Calculated properties

HfPtSi in F-43m, Co substituting for Pt, 12.5% Co
functional: rSCAN
computed largest spacing between adjacent energy levels near the Fermi level: 1.258 eV
computed energy of the lowest unoccupied state relative to the highest occupied state: 0.000 eV

orthorhombic GeS in Pnma, sheet, 5 layers
functional: HSE06@PBE
computed energy band gap: 2.05 eV
observed: GeS (Pnma): band gap 1.6 eV (nanostructure, 60 layers, absorption edge)

4H-carborundum in P6₃mc, No. 186
functional: HSE06@PBE
computed largest spacing between adjacent energy levels near the Fermi level: 3.186 eV
computed energy of the lowest unoccupied state relative to the highest occupied state: 3.186 eV
observed: band gap 3.26 eV (4H, below 5 K)

molybdenum mononitride in P6₃/mmc, No. 194, (101̄0) surface plane, 9.8 Å thin film
functional: DFT-PBEsol
surface formation energy: 2.28 J/m2

lonsdaleite (carbon)
functional: DFT-PBE
computed energy band gap: 3.33 eV
observed: C (diamond, Fd-3m): band gap 5.5 eV (300 K)

WTi3Si4 in Pmm2, Sc substituting for Ti (site 1 of 3), 1 in 12
functional: DFT (LDA)
remark: doubtful: it includes the strain energy of another functional's geometry
substitution energy E_sub: 0.44 eV

Ag₃Ca₃PSb₂ in P6̄, No. 174
functional: WC
remark: doubtful: it includes the strain energy of another functional's geometry
formation energy from the elements: -0.77 eV atom⁻¹

GaInSSe in R3m, No. 160
functional: PET-MAD-S 1.6+D3(BJ) (machine-learned potential)
Hill shear modulus: 19.52 GPa
Young's modulus (Voigt–Reuss–Hill average): 49.14 GPa
second-order elastic constant C11: 87.48 GPa
second-order elastic constant C12: 26.91 GPa
second-order elastic constant C13: 12.31 GPa
second-order elastic constant C33: 46.89 GPa

ordered Sn₀.₂₅Ge₀.₇₅ in R3m, No. 160, Si_{Ge} (next to 4 Ge), biaxially strained by +0.5% in the (0001) plane ({111} in cubic notation), substituted fraction 1/21
functional: DFT-PBEsol
density of states within about 0.4 eV of the Fermi energy: 0.086 states/eV per atom

η-AuSn₄ in Ccce, No. 68, (001) surface plane, 9.8 Å thin film
functional: optB88-vdW
surface formation energy: 0.48 J/m2

CsCl-type potassium iodide, (110) surface plane, 15.4 Å thin film
functional: r2SCAN+D4
remark: doubtful: it includes the strain energy of another functional's geometry
surface formation energy: 0.19 J/m2
observed: KI (Fm-3m): surface energy 0.139 J/m² ((001) face, extrapolated to 0 K, cleavage or contact angle)

PbPdSr₄ in Pmn2₁, No. 31
functional: PET-OMAD-S (machine-learned potential)
remark: without LO-TO splitting
maximum zone-center phonon frequency (no LO-TO splitting): 143 1/cm

ordered Mg₀.₇₅Cd₀.₂₅S in Pm3̄m, No. 221
functional: PET-OMat-S (machine-learned potential)
frequency of the highest optical mode at Γ in the computed cell: 281.6 1/cm
mixing energy relative to CdS and MgS in the Fm3̄m structure: 23.20 meV/atom

Cu₂In₂SSe₂Te in C2, No. 5
functional: PBE+U
remark: doubtful: the gap is so narrow that the bands may be inverted
effective mass of electrons: 0.05 mₑ

Al₂As₃GaMgMn₆ in P6̄m2, No. 187
functional: PET-OMat-S (machine-learned potential)
V/N: 14.4 Å³ per atom

AsLiRh₂ in Fm3̄m, No. 225, (110) surface plane, 6.2 Å thin film
functional: DFT (LDA)
density of states within about 0.2 eV of the Fermi energy: 0.436 states/eV per atom

SnO2 in P3121, (0001) surface, 8.3 Å film
functional: HSE06@PBE
computed energy band gap: 3.40 eV
observed: bulk SnO2 (tetragonal): band gap 3.6 eV (bulk value)

zinc blende indium(III) phosphide in F4̄3m, No. 216, (110) surface plane, 8.3 Å thin film
functional: DFT-PBEsol
conduction band minimum below the vacuum level: 3.98 eV
observed: electron affinity 4.38 eV (single crystal, (110) face, photoelectric threshold minus gap)

Ag₂CdLi in Fm3̄m, No. 225
functional: r2SCAN+D4
density of states within about 0.2 eV of the Fermi energy: 0.288 states/eV per atom
mean Fermi speed: 12.31 10⁵ m/s

HfN in I4/mmm, neutral N vacancy, under +0.75% of biaxial strain in the (001) plane, 32-atom cell, N-rich
functional: DFT-PBE
remark: doubtful
energy of formation: 2.91 eV

C₂TaV in R3̄m, No. 166, v_{V}[0], 28-atom host supercell, chemical potentials taken from the elemental phases
functional: DFT-PBE
energy of formation: 4.40 eV

Al₁₂NbTa₂Ti in Pmmm, No. 47, Nb_{Al}[0] (site 1 of 6), 32-atom host supercell, chemical potentials taken from the elemental phases
functional: MACE-MPA-0 (machine-learned potential)
energy of formation: 1.35 eV

Co₂NiSi₆ in P3̄m1, No. 164, Ge_{Si} (next to 3 Co, 1 Ni and 6 Si), with 4.17% germanium
functional: DFT (LDA)
lattice parameter a: 3.747 angstrom
c-axis length: 9.236 angstrom
doped-site bond distance d_avg, averaged over the 10 nearest neighbours: 2.534 angstrom
per-atom volume change ΔV/V0: 0.575 %

mackinawite (ferrous sulfide)
functional: rVV10
density of states within about 0.2 eV of the Fermi energy: 0.534 states/eV per atom
mean Fermi speed: 3.065 10⁵ m/s